Calculated properties

## In3Ga2AlP6 [#21]
DFT-HSE06 results
theoretical Eg: 2.02 eV

## Cs2Sr2BiAs [#99]
DFT-PBEsol results
remark: without LO-TO splitting
highest phonon wavenumber at q = 0 (without LO–TO splitting): 141 cm^-1

## IrNiCuAl [#216], on the lattice of IrPtCuAl
DFT-HSE06 results
theoretical Eg: 0.00 eV

## Ru5Pt [#189]
DFT-PBEsol results
lowest q = 0 optical phonon frequency ν_opt (minus sign if imaginary): 154.6 cm^-1
ab-plane electron-phonon resistivity at 300 K: 23.13 μΩ cm
phonon contribution to the c-axis resistivity at 300 K: 9.731 μΩ cm
total EPC strength λ: 0.352
average distance an electron travels between collisions at 300 K: 6.784 nm

## Y2Zr4Pt5Rh [I4/mmm]
rev-vdW-DF2 results
remark: doubtful: it includes the strain energy of another functional's geometry
E_f: -1.03 eV atom⁻¹

## ordered NaBa0.5Sr0.5As [#115]
DFT-r2SCAN results
harmonic average of the effective mass of holes over crystal directions: 1.170 m_0

## SrMo2Si2C [#123], +3.6% shear strain between [100] and [001]
PBEsol+DMFT results
largest local d moment surviving at long times in the paramagnet: 0.184 μ_B
instantaneous d-shell moment (maximum over sites): 1.725 μ_B
effective mass enhancement: 1.150

## ordered PtI0.75Br1.25 [#1]
r²SCAN+SOC results
electron band mass: 0.96 m_0

## Pb7Ge9 [P3m1], on the lattice of Sn7Ge9
PET-OMAD-S (machine-learned potential) results
remark: without LO-TO splitting
highest phonon wavenumber at q = 0 (without LO–TO splitting): 260 cm^-1

## FePdCu2 [P4mm], -1% uniaxial strain along [100]
PBEsol+DMFT results
largest local d moment surviving at long times in the paramagnet: 2.598 μ_B
instantaneous d-shell moment (maximum over sites): 2.779 μ_B

## MnIrCoPb [F-43m], at 12 GPa
DFT-r2SCAN results
lattice parameter along the a axis: 6.151 Å
theoretical density: 14.65 g cm⁻³
average nearest-neighbor distance: 2.663 Å
average of the 8 shortest interatomic distances from the Pb site: 2.663 Å

## YSc3In2N6 [#156], +4.5% biaxial strain in the (10-10) plane
r²SCAN+D3(BJ)-ATM+SOC results
volume: 13.1 Å³/atom

## Mg2LaTaO6 [#14]
DFT-HSE06 results
theoretical direct gap Eg,dir: 5.725 eV

## Rb2PdAsP [#11]
DFT-r2SCAN results
lattice parameter along the a axis: 6.687 Å
unit cell dimension b: 6.118 Å
lattice parameter c: 7.979 Å
theoretical density: 4.254 g cm⁻³
average nearest-neighbor distance: 2.774 Å
β (conventional cell): 113.6 °

## Ni2B [#140], +2.4% uniaxial strain along [001], other dimensions held
DFT-HSE06 results
DOS within ~0.2 eV of EF: 0.366 states/eV per atom
E_strain: 5.429 meV per atom
uniaxial stress (+ tensile, − compressive): 8.471 GPa

## Ba3SSe2 [#15], on the lattice of Pb3SSe2
DFT-HSE06 results
theoretical direct gap Eg,dir: 2.323 eV

## LiCaN [P42/mmc]
DFT-PBEsol results
θD from elastic constants: 566.2 K

## CsLaS2 [#166], on the lattice of CsErS2
PBEsol+SOC results
theoretical Eg: 1.93 eV

## hcp Cd, -1.5% uniaxial strain along [11-20]
rSCAN results
remark: doubtful
Fermi velocity averaged over the Fermi surface: 12.39 10⁵ m/s
E_strain: 0.644 meV per atom

## ZrPtGe [#216], at 1.5 GPa
DFT-PBEsol results
volume: 19.0 Å³/atom
observed: ZrPtGe (Pnma) at ambient pressure: volume 16.91 Å³/atom (295 K, diffraction)

## PdSe2Br6 [#2], at 4 GPa
PET-MAD-S 1.6+D3(BJ) (machine-learned potential) results
lowest q = 0 optical phonon frequency ν_opt (minus sign if imaginary): 51.43 cm^-1

## NbRuSi [#129]
MACE-MPA-0 (machine-learned potential) results
lowest q = 0 optical phonon frequency ν_opt (minus sign if imaginary): 133.3 cm^-1

## Ag2Cu2Sn [I4mm]
DFT-r2SCAN results
lowest q = 0 optical phonon frequency ν_opt (minus sign if imaginary): 55.08 cm^-1

## t-ZrO2, +1.5% shear strain between [100] and [001]
r²SCAN+D3(BJ) results
E_strain: 0.269 meV per atom
shear component of the stress tensor: 0.508 GPa